ordered CeCoSi0.5Ge0.5H in P4mm, 1/1 superlattice / r²SCAN / atomic volume: 14.4 A^3/atom
Ca1 S1 Se1 Y1 in P4mm, 2/2 superlattice / HSE / formation energy from the elements: -2.14 eV per atom
VMoWSi3C6 in P3m1, 1 + 1 superlattice / SCAN (remark: doubtful: it includes the strain energy of another functional's geometry) / formation energy from the elements: 0.16 eV per atom
marcasite-type ruthenium dinitride / r²SCAN / compression modulus: 310 GPa; vs observed: bulk modulus 330 GPa (equation of state)